Calculated properties

With HSE06 hybrid DFT, we obtain for CuGa4AlTe8 [P-42m] (+1.5% uniaxial strain along [001]) a lattice constant a of 5.918 angstrom, a c-axis lattice parameter of 12.22 angstrom, a mass density of 5.392 g cm⁻³, an average nearest-neighbor distance of 2.619 angstrom, a minimum first-shell distance around Al of 2.640 angstrom and a maximum first-shell Al–neighbour separation r_max of 2.640 angstrom.
With HSE06 hybrid DFT, we obtain for Rb3NbO4 [I-42m] a lattice constant a of 5.944 angstrom, a c-axis lattice parameter of 11.14 angstrom, a mass density of 3.489 g cm⁻³ and an average nearest-neighbor distance of 2.212 angstrom.
With DFT (PBEsol), we obtain for NiCu [P3m1] (at 4 GPa) a lattice constant a of 2.460 angstrom, a c-axis lattice parameter of 8.102 angstrom, a mass density of 9.561 g cm⁻³, an average nearest-neighbor distance of 2.444 angstrom, a minimum first-shell distance around Ni of 2.427 angstrom and a maximum first-shell Ni–neighbour separation r_max of 2.479 angstrom.
With r2SCAN meta-GGA, we obtain for BaSiO3 (barium metasilicate) [#19] (+2.4% biaxial strain in the (001) plane) a lattice constant a of 4.697 angstrom, a b of 5.752 angstrom, a c-axis lattice parameter of 12.24 angstrom, a mass density of 4.288 g cm⁻³, an average nearest-neighbor distance of 1.818 angstrom and a minimum first-shell distance around Ba of 2.606 angstrom. Experiment gives BaSiO3 (P212121) a = 4.58, b = 5.611, c = 12.431 Å (XRD, on the paper's own axes). Experiment gives unstrained BaSiO3 (orthorhombic, P212121) a density of 4.399 g/cm³ (298 K).